First-principles data

[PBE0] Sc4InN5 (space group Immm): computed lowest direct bandgap = 2.590 eV
[Stillinger-Weber (force field)] GaN, under +1.5% shear between [1-100] and [0001] (remark: without LO-TO splitting): ω_max(Γ) = 868 1/cm [experimental value: unstrained GaN (P63mc): highest zone-centre phonon = 692 cm⁻¹ (300 K, inelastic x-ray scattering)]
[PBE+U] Sr3InCoO6 (space group R-3c): maximum site-projected spin moment = 0.000 Bohr magnetons
[hybrid DFT (HSE06)] Ruddlesden-Popper Sr2SnO4 (space group No. 139): computed energy gap = 4.49 eV [experimental value: Sr2SnO4 (Cmce): optical gap = 4.6 eV (roughly, at an unstated temperature, by optical absorption)]
[SevenNet-0 (machine-learned potential)] wurtzite GaP (space group No. 186), (10-10) in-plane biaxial strain of +0.8%: total energy per atom referenced to zero strain = 1.013 meV atom⁻¹, mean in-plane stress (negative in compression) = 0.971 GPa
[optB88-vdW] C15 ZrZn2, under 7.5 GPa pressure: average volume per atom = 15.5 Å^3/atom [experimental value: ZrZn2 (Fd-3m) at ambient pressure: volume = 16.86 Å³/atom (diffraction)]
[DFT (PBEsol)] K2Li8NbSbO10 (space group No. 1): ΔH_f = -2.10 eV per atom
[DFT (PBEsol)] Ga3AlAs2Bi2 (space group Cm): ΔH_f = -0.09 eV per atom